DFT results

We ran isotropic Eliashberg theory in r²SCAN on Zr$_{4}$Nb$_{4}$Ni intermetallic [C2/m] and found that its superconducting critical temperature T$_{c}$ from the isotropic Eliashberg equations is 13.3 K.
When Ca4ZnSi7 [Fmm2] is calculated with isotropic Eliashberg theory in r²SCAN, the superconducting critical temperature T$_{c}$ from the isotropic Eliashberg equations is 8.6 K.
When ZrNbCu [P4/nmm] (spin-orbit: if heavy) is calculated with isotropic Eliashberg theory in r²SCAN, the superconducting critical temperature T$_{c}$ from the isotropic Eliashberg equations is 4.6 K.
We ran isotropic Eliashberg theory in r²SCAN on Zr$_{2}$Nb$_{4}$In intermetallic [Cmmm] and found that its superconducting critical temperature T$_{c}$ from the isotropic Eliashberg equations is 16.2 K.
We ran isotropic Eliashberg theory in r²SCAN on AlB2-type YB2 [P6/mmm] and found that its superconducting critical temperature T$_{c}$ from the isotropic Eliashberg equations is 0.9 K.
When Ho$_{2}$Cu$_{2}$In intermetallic [P4/mbm] is calculated with isotropic Eliashberg theory in r²SCAN, the superconducting critical temperature T$_{c}$ from the isotropic Eliashberg equations is 1.4 K.
When ordered Zr$_{0.75}$Ti$_{0.25}$N [I4/mmm] is calculated with isotropic Eliashberg theory in PBEsol, the superconducting critical temperature T$_{c}$ from the isotropic Eliashberg equations is 12.2 K.
We ran Eliashberg theory (on r²SCAN's linear response, with PBEsol's spin-orbit correction) on the scandium hafnium nitride ScHfN$_{2}$ [P4/nmm] (spin-orbit: if heavy) and found that its superconducting critical temperature T$_{c}$ from the isotropic Eliashberg equations is 1.7 K, its anisotropic Eliashberg T$_{c}$ (r2SCAN, with any spin-orbit correction) is 2.5 K, its electron-phonon mass enhancement parameter λ is 0.47, its α²F-weighted log-average phonon energy from r2SCAN, including any correction for SOC is 33.7 meV, its Sommerfeld coefficient γ (r2SCAN, SOC-corrected where applicable) is 2.88 mJ/(mol K²) and its clean-limit λ$_{L}$ (r2SCAN, SOC-corrected where applicable) is 37 nm.
When the calcium carbide CaC$_{7}$ [Cmmm] (spin-orbit: if heavy) is calculated with isotropic Eliashberg theory in r²SCAN, the superconducting critical temperature T$_{c}$ from the isotropic Eliashberg equations is 17.3 K.
We ran isotropic Eliashberg theory in r²SCAN on Ti$_{2}$BN [Cmcm] and found that its superconducting critical temperature T$_{c}$ from the isotropic Eliashberg equations is 0.3 K.
When TiNb$_{2}$Mo$_{3}$Ga$_{2}$ intermetallic [C2] (spin-orbit: if heavy) is calculated with isotropic Eliashberg theory in r²SCAN, the superconducting critical temperature T$_{c}$ from the isotropic Eliashberg equations is 16.9 K.
We ran isotropic Eliashberg theory in r²SCAN on HfZrN2 [R-3m] and found that its superconducting critical temperature T$_{c}$ from the isotropic Eliashberg equations is 12.7 K.
When the strontium silicide SrSi$_{2}$ [P$\bar{3}$m1] (spin-orbit: if heavy) is calculated with isotropic Eliashberg theory in r²SCAN, the superconducting critical temperature T$_{c}$ from the isotropic Eliashberg equations is 0.0 K. In the lab, SrSi2 (I41/amd) shows a superconducting temperature of 3.1 K.
When the zirconium technetium germanide ZrTc$_{4}$Ge$_{3}$ [Im$\bar{3}$m] is calculated with isotropic Eliashberg theory in r²SCAN, the superconducting critical temperature T$_{c}$ from the isotropic Eliashberg equations is 0.9 K.
We ran isotropic Eliashberg theory in r²SCAN on Mo$_{2}$Si$_{2}$P$_{5}$ [R3m] (spin-orbit: if heavy) and found that its superconducting critical temperature T$_{c}$ from the isotropic Eliashberg equations is 0.0 K.
We ran isotropic Eliashberg theory in r²SCAN on Sc5O6 [C2/m] and found that its superconducting critical temperature T$_{c}$ from the isotropic Eliashberg equations is 5.9 K.